Volume, by material and method

C26H12Br4FeO2S12 (C2/c): calculated: rVV10 14.92 Å³/atom; r2SCAN+D3(BJ) 15.05 Å³/atom | lab: 15.47 Å³/atom (296 K, diffraction)
Rb2CuCl4·2H2O (P42/mnm): calculated: r2SCAN+U 17.89 Å³/atom; r2SCAN 17.92 Å³/atom; r2SCAN+rVV10 17.24 Å³/atom | lab: 17.81 Å³/atom (diffraction)
C12H14Cl4N2O2U (P-1): calculated: r2SCAN+rVV10 11.9 Å³/atom | lab: 12.52 Å³/atom (298 K, diffraction)
ZrTe3 (P21/m): calculated: vdW-DF3-opt2 28.89 Å³/atom; PBE 30.96 Å³/atom; optB88-vdW 29.99 Å³/atom; r2SCAN+rVV10 29.52 Å³/atom; optPBE-vdW 30.68 Å³/atom; LDA 27.83 Å³/atom; rev-vdW-DF2 29.1 Å³/atom; r2SCAN 30.75 Å³/atom | lab: 28.95 Å³/atom (293 K, diffraction)